Simulation summary

Hf1 Mo1 Pt8 in P-1, under uniaxial strain of +1.2% in the [001] direction; DFT (PBEsol); theoretical band gap 0.00 eV
Mg3 O8 Zn5 in Pm, under uniaxial strain of +2% in the [001] direction, other dimensions fixed; HSE06@PBE; theoretical band gap 3.31 eV
cubic perovskite CsCaCl3 in Pm-3m; MACE-MPA-0 (machine-learned potential); atomic volume 32.8 Å3/atom
Sr2ZnN2 in I4/mmm, -1% biaxial strain in the (100) plane; DFT (PBEsol) (remark: doubtful); electron effective mass m* 0.56 m0
Ga1 S1 Sb1 Te2 in R3m; PBE+D3(BJ); crystal density 6.223 g/cm³; mean NN distance 2.774 angstrom; a-axis lattice constant 3.931 angstrom; length of lattice vector c 28.64 angstrom; average distance from the Ga site to its 3 nearest neighbors 2.515 angstrom
Nb1 Pd1 S6 Ta1, 2D sheet; DFT (PBEsol); work function Φ 5.64 eV
Bi1 P1 Se1 Te2 in R3m; optB88-vdW (remark: without LO-TO splitting); highest phonon wavenumber at q = 0 (without LO–TO splitting) 252 cm⁻¹
S8 Sn1 Zr3, 2D sheet; DFT (PBEsol); heat of formation -1.25 eV per atom
dolomite-type MgCdC<sub>2</sub>O<sub>6</sub> in R-3, biaxial ε<sub>∥</sub> = -0.5%, (0001) plane; PET-MAD-S 1.6 (machine-learned potential); atomic volume 10.2 Å3/atom [measured: unstrained MgCdC2O6 (R-3): volume 10.30 Å³/atom (diffraction)]
GaAlNP in P3m1; r2SCAN meta-GGA; atomic volume 15.3 Å3/atom
S1 Te1 W1 in P-6m2; PBE+D3(BJ); C<sub>44</sub> 26.97 GPa
Hf1 S2 in P6<sub>3</sub>mc; PBE+D3(BJ); crystal density 6.152 g/cm³; mean NN distance 2.536 angstrom; a-axis lattice constant 3.602 angstrom; average distance from the Hf site to its 6 nearest neighbors 2.536 angstrom [measured: Hf1 S2 (hexagonal, P-3m1): density 6.03 g/cm³ (theoretical density)]
SiO2 in Pna21; PBE+D3(BJ); theoretical band gap 5.81 eV [measured: SiO2 (quartz, P3121): band gap 9.0 eV (approximate)]
O1 P1 Ta1 in P2<sub>1</sub>/c; DFT (PBEsol); electronic density of states near the Fermi level (within about 0.4 eV) 0.379 states/eV per atom
Re1 S4 Sn1 in P2/m; DFT-LDA; electronic density of states near the Fermi level (within about 0.2 eV) 0.625 states/eV per atom
BaGa2As2 in P21/c, -3% biaxial strain in the (010) plane; PET-OMAD-S (machine-learned potential); strain energy per atom 12.30 meV per atom; average in-plane stress (tensile positive) -2.685 GPa
Au1 F4 V1 in Pmmn; r2SCAN meta-GGA; net magnetic moment μ 0.00 μ_B/atom
O6 Pt1 Sr2 Te1 in I4/m, in the unit cell of Sr<sub>2</sub>NiTeO<sub>6</sub>; HSE06 hybrid DFT; theoretical band gap 0.22 eV
BaSrZrPbO6 in Pmm2; r2SCAN meta-GGA; heat of formation -2.72 eV per atom
Heusler AuCuZn<sub>2</sub>, under uniaxial strain of +1% in the [111] direction; r2SCAN+D3(BJ); electronic density of states near the Fermi level (within about 0.2 eV) 0.234 states/eV per atom; ⟨v<sub>F</sub>⟩ 14.16 10⁵ m/s
Ca3 O4 V1 in Pm-3m; PET-OMat-S (machine-learned potential); atomic volume 13.3 Å3/atom
Al1 C4 Hf6 Si1 in P-6m2, in the unit cell of Ti<sub>6</sub>AlSiC<sub>4</sub>; DFT (PBE); mean NN distance 2.245 angstrom; average distance from the Hf site to the atoms in its nearest-neighbour shell 2.180 angstrom
Hf3ZrS5Se3 in Cm; r2SCAN+D3(BJ); heat of formation -1.76 eV per atom
Nb4AsP3 in Cm; DFT-LDA; heat of formation -1.03 eV per atom
In1 Se1, 2D sheet, uniaxial strain ε<sub>xx</sub> = +1%, x ∥ shortest lattice vector; DFT (PBEsol); transverse in-plane strain ε<sub>trans</sub> -0.083 %
Hf1 N1 in P-6m2; SevenNet-0 (machine-learned potential); Debye temperature from elastic constants 411.1 K [measured: Hf1 N1 (B1, Fm-3m): Debye temperature 421 K (calorimetric, computed per mole of metal atoms, not per mole of all atoms, low-temperature specific heat)]
Pb2SnTiO6 in P4mm, started as Cm; DFT-LDA; relative total energy (P4mm phase taken as zero) 0.00 meV per atom
I1 Tl1, 2D sheet, both in-plane lattice constants changed by +3%; LAK; VBM depth below vacuum 5.64 eV
O6 Si2 Zr1 in C222, (001) biaxial strain, ε<sub>∥</sub> = +4.5%, ε<sub>⊥</sub> = 0; PBE0@PBE; theoretical min. direct gap 7.390 eV
YLu3Ni4Sb4 in P-43m, at 6 GPa; MACE-MPA-0 (machine-learned potential); lowest optical phonon frequency at Γ (imaginary shown as negative) 85.98 cm⁻¹
Al3 In1 in Pm-3m; DFT (PBE); crystal density 4.238 g/cm³; mean NN distance 3.004 angstrom; a-axis lattice constant 4.249 angstrom; average distance from the In site to its 12 nearest neighbors 3.004 angstrom
MnB2 in P6/mmm, +1.5% biaxial strain in the (0001) plane; AM05; atomic volume 7.5 Å3/atom [measured: unstrained MnB2 (P6/mmm): volume 7.92 Å³/atom (diffraction)]